{"formula": "Ca7Ce8Re8InH48", "sg": "F-43m, cubic", "xc": "r2SCAN", "formation energy [eV atom⁻¹]": -0.6}
{"formula": "rock-salt BaS", "sg": "Fm-3m", "expt.": "band gap 4.0 eV", "xc": "r²SCAN+rVV10", "calculated band gap [eV]": 2.5}
{"formula": "Fe8Ir", "sg": "I4/mmm", "xc": "r2SCAN", "maximum local moment m_max [Bohr magnetons]": 2.88, "saturation magnetic polarisation J_s [T]": 2.39, "absolute spin polarisation at the Fermi level [%]": 53, "ferromagnetic stabilization energy relative to the lowest competing magnetic order [meV per magnetic atom]": 262}
{"formula": "Zn3CoFe8O16 (zinc cobalt iron oxide)", "sg": "R3m, rhombohedral", "xc": "r²SCAN+U", "magnetic moment [Bohr magnetons per atom]": 0.0}
{"formula": "La4Pd3Sn intermetallic", "sg": "Pmm2, orthorhombic", "xc": "r²SCAN+rVV10", "magnetic moment [Bohr magnetons per atom]": 0.0}
{"formula": "layered perovskite Ca3Ti2O7", "case": "K replacing Ca (K_Ca)", "xc": "r²SCAN, against HSE06's band edges", "donor level below the CBM [eV]": 2.90, "acceptor ionization energy ΔE_A from the valence band edge [eV]": 1.17, "min(E_T − E_V, E_C − E_T) for the deepest defect level [eV]": 1.17}
{"formula": "fluorite-type CoSi2", "sg": "Fm-3m", "case": "(111) surface, no spin", "xc": "r2SCAN", "E_surf [J/m²]": 1.7}
{"formula": "VNi2Ir intermetallic", "sg": "I-4m2, tetragonal", "case": "(111) slab, no spin", "xc": "r2SCAN", "E_surf [J/m²]": 2.8}
{"formula": "AgPSe", "sg": "Pnma, orthorhombic", "xc": "r²SCAN+rVV10", "cell volume per atom [Å³/atom]": 22}
{"formula": "Hf5TiC5 (hafnium titanium carbide)", "sg": "C2/m, monoclinic", "xc": "r2SCAN", "density ρ [g cm⁻³]": 11.46, "E_compound − E_competing phases [meV per atom]": 94, "crystal binding energy relative to isolated atoms [eV atom⁻¹]": 7.72, "density of states at the Fermi level [per eV per atom]": 0.29}
{"formula": "Y3Mg5 intermetallic", "sg": "Cmmm, orthorhombic", "xc": "r2SCAN", "density ρ [g cm⁻³]": 3.05, "E_compound − E_competing phases [meV per atom]": 25, "crystal binding energy relative to isolated atoms [eV atom⁻¹]": 2.71, "density of states at the Fermi level [per eV per atom]": 0.68}
{"formula": "tetragonal CaSi2", "case": "no spin", "expt.": "CaSi2 (P-3m1): volume 22.25 Å³/atom (diffraction)", "xc": "r2SCAN", "cell volume per atom [Å³/atom]": 20}
{"formula": "cristobalite-like GeSe2", "sg": "I-42d", "xc": "the study of doping limits (r²SCAN+rVV10, against HSE06's band edges)", "p-type pinning level E_pin − E_VBM [eV]": -0.23}
{"formula": "Bi2Mg4O9 (bismuth magnesium oxide)", "sg": "P-3c1, trigonal", "xc": "HSE06", "magnetic moment [Bohr magnetons per atom]": 0.0}
{"formula": "Re3Se4Cl", "sg": "P-1, triclinic", "xc": "r²SCAN+rVV10", "magnetic moment [Bohr magnetons per atom]": 0.0}
{"formula": "CuC2N3", "sg": "Cmcm, orthorhombic", "xc": "HSE06", "calculated min. direct gap [eV]": 3.62}
{"formula": "Ag2CdSnSe3S", "sg": "Cm, monoclinic", "case": "H in an interstitial position (H_i)", "xc": "a hydrogen-like model (on r²SCAN+rVV10's band mass)", "remark": "a hydrogen-like estimate", "min(E_T − E_V, E_C − E_T) for the deepest defect level [eV]": 0.01, "donor level below the CBM [eV]": 0.01}
{"formula": "BaMoSiO6", "sg": "Fddd, orthorhombic", "case": "(113) slab", "xc": "r2SCAN", "E_surf [J/m²]": 0.6}
{"formula": "K2BaOsO6", "sg": "P21/c", "case": "no spin", "xc": "r2SCAN", "cell volume per atom [Å³/atom]": 17}
{"formula": "TaV2C", "sg": "P63/mmc", "case": "(10-10) surface", "xc": "r2SCAN", "vacuum work function [eV]": 4.6}
{"formula": "CoPdSi (cobalt palladium silicide)", "sg": "P4/nmm, tetragonal", "xc": "revTPSS", "remark": "the magnetic order is undecided", "maximum local moment m_max [Bohr magnetons]": 0.20, "saturation magnetic polarisation J_s [T]": 0.06, "absolute spin polarisation at the Fermi level [%]": 25, "ferromagnetic stabilization energy relative to the lowest competing magnetic order [meV per magnetic atom]": 0.0}
{"formula": "Ba7B4S13", "sg": "C2/c, monoclinic", "xc": "r2SCAN", "formation energy [eV atom⁻¹]": -1.7}
{"formula": "Ca2MnGaO5", "sg": "Ima2", "xc": "r2SCAN", "density ρ [g cm⁻³]": 4.31, "E_compound − E_competing phases [meV per atom]": -8, "crystal binding energy relative to isolated atoms [eV atom⁻¹]": 5.37, "density of states at the Fermi level [per eV per atom]": 0.07}
{"formula": "Sc3Mn2Ga6 intermetallic", "sg": "Pnma, orthorhombic", "xc": "r2SCAN", "modulus of rigidity (G) [GPa]": 55, "Young's modulus of elasticity [GPa]": 136}
{"formula": "Al6Ge5", "sg": "R-3c", "xc": "r²SCAN+rVV10", "modulus of rigidity (G) [GPa]": 50, "Young's modulus of elasticity [GPa]": 123}
{"formula": "BiZr4Te3 (bismuth zirconium telluride)", "sg": "P-6m2, hexagonal", "case": "(10-10) slab", "xc": "r²SCAN+D4", "E_surf [J/m²]": 0.9}
{"formula": "SrCa2Ti2O7 (strontium calcium titanium oxide)", "sg": "Cmc2_1, orthorhombic", "xc": "HSE06", "formation energy [eV atom⁻¹]": -3.2}
{"formula": "olivine-type LiScSiO4", "expt.": "bulk modulus 118 GPa (olivine, single crystal, 300 K, isothermal, K' fixed at 4, high-pressure X-ray diffraction)", "xc": "r2SCAN", "bulk modulus K [GPa]": 113}
{"formula": "minrecordite (CaZn(CO3)2)", "case": "neutral O vacancy (V_O), O-rich", "xc": "r2SCAN", "ΔE_f [eV]": 4.7}
{"formula": "CoAl3 intermetallic", "sg": "P6_3/mmc, hexagonal", "expt.": "CoAl3 (phase not stated): formation enthalpy -36.4 kcal/mol (298 K)", "xc": "r2SCAN", "formation energy [eV atom⁻¹]": -0.4}
{"formula": "thiospinel CuRh2S4", "case": "(110) slab", "xc": "r2SCAN", "E_surf [J/m²]": 1.0}
{"formula": "TiAg3 intermetallic", "sg": "Pmmn, orthorhombic", "xc": "r2SCAN", "modulus of rigidity (G) [GPa]": 42, "Young's modulus of elasticity [GPa]": 110}